We ran evGW@r2SCAN on ZnGaAlSe3Te (P1) and found that its calculated band-gap energy is 3.19 eV. When ordered Zr0.25Ti0.75Si (Pm) is calculated with DFT-PBEsol, the calculated band-gap energy is 0.00 eV. When Cs2TiCl6 (P-3m1) is calculated with DFT-HSE06, the calculated band-gap energy is 3.54 eV. In experiments on Cs2TiCl6 (Fm-3m), the optical gap is 2.54 eV (film, optical absorption onset). We ran rVV10 on Bi2OS2 (P4/nmm) (+2% biaxial strain in the (001) plane) and found that its calculated band-gap energy is 0.89 eV. Experimentally, Bi2OS2 (P4/nmm) has an optical gap of 0.99 eV (from a Tauc plot that assumes a direct transition, at an unstated temperature, by diffuse reflectance, on a powder). We ran DFT-HSE06 on SrAg2GaSi (C2) and found that its calculated band-gap energy is 0.00 eV. When Si5CGe4 (I-4m2) is calculated with GFN1-xTB (tight binding), the calculated band-gap energy is 0.24 eV. When TiIrSb (F-43m) (lattice fixed to that of TiIrBi) is calculated with DFT-HSE06, the calculated band-gap energy is 1.67 eV. In the lab, unstrained TiIrSb (F-43m) shows an optical gap of 2.4 eV (diffuse reflectance). When SrNi2Al3 (P6/mmm) is calculated with DFT (LDA), the calculated band-gap energy is 0.00 eV. We ran DFT (LDA) on pyrite-type SnO2 (Pa-3) and found that its calculated band-gap energy is 0.99 eV. In the lab, SnO2 (P42/mnm) shows a band gap of 3.5 eV (approximate). When InP (Fm-3m) (lattice fixed to that of ScP) is calculated with DFT-HSE06, the calculated band-gap energy is 0.00 eV. Experimentally, InP (phase not stated) has a band gap of 1.35 eV (p-type layer). When Ga5Al2P3Sb4 (R3m) is calculated with DFT-HSE06, the calculated band-gap energy is 0.15 eV. When RbCdP (P63/mmc) is calculated with DFT-HSE06, the calculated band-gap energy is 0.85 eV.